First-principles data

formula  symmetry  case  functional  remark  result  experiment
Al3PAs2  #156  -  SevenNet-l3i5 (machine-learned potential)  without LO-TO splitting  top zone-centre optical mode 415 1/cm  -
Ce2SrPbO6  #146  -3% biaxial strain in the (11-20) plane, other dimensions held  DFT-PBEsol  -  nearest-neighbor distance averaged over all atoms 2.242 Å; shortest Ce–neighbor distance in the first coordination shell 2.172 Å; longest Ce bond length in the first coordination shell 2.253 Å  -
HfWO5  Pm  +1.5% biaxial strain in the (100) plane  DFT-PBE  -  longest O bond length in the first coordination shell 2.152 Å; perpendicular strain ε_⊥ along the (100) normal -0.924 %  -
InGaSn2O6  #146  -  DFT-PBE  -  CBM effective mass 1.17 m0  -
MgI2  #166  -  HSEsol  -  computed E_gap 4.12 eV  -
CoZnTe2  R-3m  -  DFT-PBE  without LO-TO splitting  top zone-centre optical mode 201 1/cm  -
Al3PAsSb  #44  on the lattice of Ga3PAsSb  DFT-PBE  -  polycrystalline transverse sound velocity 3.274 km s⁻¹; Debye temperature from elastic wave velocities 372.0 K  -
κ-Al2O3  -  -2.4% biaxial strain in the (010) plane  PET-OMat-S (machine-learned potential)  -  volume per atom 9.0 Å^3/atom  unstrained Al2O3 (Pna21): volume = 9.03 Å³/atom (diffraction)
MgZn2O3  #8  Cm order with 39% unlike pairs  HSE06@PBE  -  computed E_gap 3.42 eV  MgZn2O3 (alloy, P63mc): band gap = 3.99 eV (film, optical transmission)
YLiTi2O6  #31  -  DFT-r2SCAN  -  D_calc 4.434 g/cm³; nearest-neighbor distance averaged over all atoms 1.932 Å; lattice parameter a 7.460 Å; cell length b 5.544 Å; c-axis length 5.208 Å; mean distance d_avg of the 3 nearest atoms from the Li site 2.015 Å  -
OsTcO6  P4/mmm  -  DFT-PBEsol  doubtful  nearest-neighbor distance averaged over all atoms 1.859 Å  -
Mg3Hg2ZnSe6  #156  -  DFT-PBE  without LO-TO splitting  top zone-centre optical mode 304 1/cm  -